Sc4AlIn3O12 (P-1) / HSE06 / mean atomic volume: 11 Å3/atom
Na2TiTeO6 (Fm-3m) / mBEEF / onset of the high-absorption region (α ≥ 10/μm): 3.550 eV / optical reflectivity at a wavelength of 589 nm: 14.35 % / real refractive index (589 nm): 2.220 / k (589 nm): 0.000 / real refractive index (193 nm): 1.609 / k (193 nm): 0.754
TiSn3S3Se5 (P3m1) / rVV10 / lowest optical phonon frequency at Γ (imaginary shown as negative): -26.11 cm⁻¹
CaY2TiO6 (R3) / r2SCAN / lowest optical phonon frequency at Γ (imaginary shown as negative): 153.4 cm⁻¹ / mean clamped-ion dielectric constant: 4.206 / directionally averaged long-wavelength refractive index: 2.051 / birefringence Δn (ne − no): -0.063
FeRhPt4 (Amm2) / PBEsol / mean atomic volume: 14 Å3/atom
La5LuIn2N2 (I4/mmm) / SevenNet-0 (machine-learned potential) / elastic stiffness coefficient c44: 21.02 GPa / ν (Hill average): 0.350 / longitudinal sound speed in the polycrystalline material: 3.823 km/s / polycrystalline shear wave velocity: 1.835 km/s / θD from the mean sound velocity: 207.3 K
monoclinic Cu2GeS3 / r2SCAN / shortest S nearest-neighbour distance: 2.211 angstrom / largest S–ligand distance in the first coordination shell: 2.352 angstrom
RhPdZnAl (P4mm) / MACE-MPA-0 (machine-learned potential) (remark: without LO-TO splitting) / highest optical phonon frequency at Γ: 294 cm⁻¹
Lu2TeH4 (R-3m) / mBEEF (remark: doubtful: the cell isn't fully relaxed) / electron effective mass: 0.61 mₑ
hexacelsian (BaAl2Si2O8) (P-3) / r²SCAN0 / calculated energy gap: 7.8 eV
MgGeTe2 (R-3m) / r2SCAN (remark: without LO-TO splitting) / highest optical phonon frequency at Γ: 210 cm⁻¹
KZrF5 (Immm) / PET-MAD-S 1.6 (machine-learned potential) (remark: without LO-TO splitting) / highest optical phonon frequency at Γ: 597 cm⁻¹
InGa2AlP4 (Pmm2) / r2SCAN / mean atomic volume: 22 Å3/atom
MgO / MACE-MPA-0 (machine-learned potential) / mean atomic volume: 10 Å3/atom; vs lab value: volume 9.34 Å³/atom (300 K, diffraction)
Lu2C3N6 (C2/m) / optB88-vdW (remark: doubtful) / directionally averaged hole effective mass (harmonic mean): 1.373 mₑ
Mg4STe2Se (Pm) / LDA+SOC / GH: 14.36 GPa / E_Hill: 38.94 GPa / highest phonon frequency at q = 0 for the cell used in the calculation: 334.4 cm⁻¹ / ΔE_mix vs. Amm2 Mg4STe3 and Amm2 Mg4SSe3: 15.66 meV/atom / ν (Hill average): 0.356 / longitudinal sound speed in the polycrystalline material: 4.293 km/s
AgCuCdSiSe4 (I-4), [110] axis strained uniaxially by +3.6% / PBEsol (remark: without LO-TO splitting) / highest optical phonon frequency at Γ: 384 cm⁻¹
Cs2POF5 (I4mm) / PBEsol / bulk elastic modulus: 19 GPa
AgSn4 (Ccce) / BEEF-vdW (remark: without LO-TO splitting) / highest optical phonon frequency at Γ: 131 cm⁻¹
VMoCu2Al2 (P4mm) / vdW-DF-cx (remark: doubtful: it includes the strain energy of another functional's geometry) / ΔE_mix vs. P4/nmm VCuAl and P4/nmm MoCuAl: -6.657 meV/atom
FeAlGa (Fdd2) / SOGGA / ΔHf: -0.3 eV/atom
MgGa2SiP4 (I-42m), same cell size and shape as MgGa2SiAs4 / r2SCAN (remark: without LO-TO splitting) / highest optical phonon frequency at Γ: 405 cm⁻¹
Gd6TeO12 (R-3) / HSE06 / elastic stiffness coefficient c33: 248.6 GPa / elastic stiffness coefficient c44: 74.31 GPa / maximum spin magnetic moment on a single atom: 6.917 μB / ν (Hill average): 0.294 / longitudinal sound speed in the polycrystalline material: 5.559 km/s / polycrystalline shear wave velocity: 3.002 km/s
V2MoFe (F-43m) / MACE-MPA-0 (machine-learned potential) / mean atomic volume: 13 Å3/atom
Pd9AlIn2 (Immm) / r²SCAN-L / mean atomic volume: 16 Å3/atom
Rb2BaThSe4 (P2/m) / r2SCAN / mean atomic volume: 36 Å3/atom
In2Ga2As3Sb (P3m1), at a pressure of 1 GPa / GAM (remark: without LO-TO splitting) / highest optical phonon frequency at Γ: 236 cm⁻¹
La2C (P4/mmm) / PBEsol / mean atomic volume: 25 Å3/atom
AlGa2P2Sb (Cm) / LDA / lowest optical phonon frequency at Γ (imaginary shown as negative): 73.56 cm⁻¹
Cs2GeP2 (Ibam), -3.6% (100) biaxial strain, out-of-plane dimension fixed / r²SCAN+SOC / strain energy per atom: 19.04 meV/atom / mean in-plane stress σ∥ (positive = tensile): -2.647 GPa
Ca6Ni3PdRh2 (Immm) / PBEsol / density of states within about 0.4 eV of the Fermi energy: 0.524 states/eV per atom / GH: 18.91 GPa / E_Hill: 51.70 GPa / highest phonon frequency at q = 0 for the cell used in the calculation: 238.1 cm⁻¹ / ΔE_mix vs. Fm-3m Ca2NiPd and Fm-3m Ca2NiRh: 2.843 meV/atom / ν (Hill average): 0.367
Sn2GeSi7 (R3m) / r2SCAN / mean atomic volume: 23 Å3/atom